Calculated properties

formula	symmetry	system	method	remark	result	experiment
YAlN₂	P3m1	-	AM05	-	harmonic average of the effective mass of holes over crystal directions 1.694 m_e	-
Bi3InS3Se3	R3m	-	PBE+D3(BJ)	-	harmonic average of the effective mass of holes over crystal directions 0.584 m_e	-
3C-carborundum	F4̄3m	-	r2SCAN	-	harmonic average of the effective mass of holes over crystal directions 0.477 m_e; G_Hill 204.5 GPa; polycrystalline Young's modulus (Hill) 471.9 GPa; elastic constant C11 414.3 GPa; elastic constant C12 133.5 GPa	hole mass = 0.45 m_e (3C), shear modulus = 186 GPa (β), Young's modulus = 400 GPa (β, ceramic), C11 = 395 GPa (3C, single crystal), C12 = 132 GPa (give or take 10)
ordered MoS₀.₅SeTe₀.₅	P3m1	+1.5% (0001) biaxial strain	rev-vdW-DF2	-	harmonic average of the effective mass of holes over crystal directions 0.908 m_e; E(ε) − E(0) 5.701 meV/atom; mean biaxial stress (tension positive) 2.979 GPa	-
Ga₂Al₂SnO₈	C2/m	uniaxial strain ε = +3% along [001]	revPBE	doubtful	harmonic average of the effective mass of holes over crystal directions 2.787 m_e	-
In₂AlN₃	P3m1	+1% (0001) biaxial strain	PBE	-	harmonic average of the effective mass of holes over crystal directions 0.209 m_e; E(ε) − E(0) 2.056 meV/atom; mean biaxial stress (tension positive) 2.628 GPa	-
BaSrF2Cl2	Imma	+1% uniaxial strain along [010], other dimensions held	r²SCAN+D4	-	harmonic average of the effective mass of holes over crystal directions 1.633 m_e	-
ordered Na₀.₅Li₀.₅S	P6₃/mmc	-	RPBE	doubtful: the differences between the cells may be largely numerical noise or rounding	harmonic average of the effective mass of holes over crystal directions 0.809 m_e	-
ordered W₀.₅Mo₀.₅S₂	Pm	+2.25% (001) biaxial strain	GFN1-xTB (tight binding)	-	harmonic average of the effective mass of holes over crystal directions 0.726 m_e; E(ε) − E(0) 11.16 meV/atom; mean biaxial stress (tension positive) 4.474 GPa	-
ordered Zr₀.₅Ti₀.₅CoSb	P4̄m2	-	LDA	-	harmonic average of the effective mass of holes over crystal directions 1.201 m_e; G_Hill 83.54 GPa; polycrystalline Young's modulus (Hill) 213.8 GPa; elastic constant C11 271.5 GPa; elastic constant C12 122.9 GPa	-
Li2CaTa2O7	I4/mmm	-	r2SCAN	-	harmonic average of the effective mass of holes over crystal directions 1.609 m_e	-
LiNbO3-type magnesium metasilicate	-	-	r2SCAN	-	harmonic average of the effective mass of holes over crystal directions 1.792 m_e; G_Hill 155.8 GPa; polycrystalline Young's modulus (Hill) 385.2 GPa; elastic constant C11 498.6 GPa; elastic constant C12 164.8 GPa	MgSiO3 (perovskite (GdFeO3 type), Pnma): shear modulus = 184.2 GPa (Hill average); MgSiO3 (phase not stated): Young's modulus = 90 GPa (ceramic)
ZrSi2O6	C222	on the lattice of GeSi2O6	PBE	-	harmonic average of the effective mass of holes over crystal directions 2.422 m_e	-
GaYBN3	P3m1	-	PBE	-	harmonic average of the effective mass of holes over crystal directions 0.606 m_e	-
ordered Ga₀.₂₅Al₀.₇₅N	Pm	+2% biaxial strain in (010), no Poisson relaxation	LDA	-	harmonic average of the effective mass of holes over crystal directions 0.660 m_e	-
Mg₄CBr₄	I4/mmm	-	PBE+D3	-	harmonic average of the effective mass of holes over crystal directions 0.404 m_e	-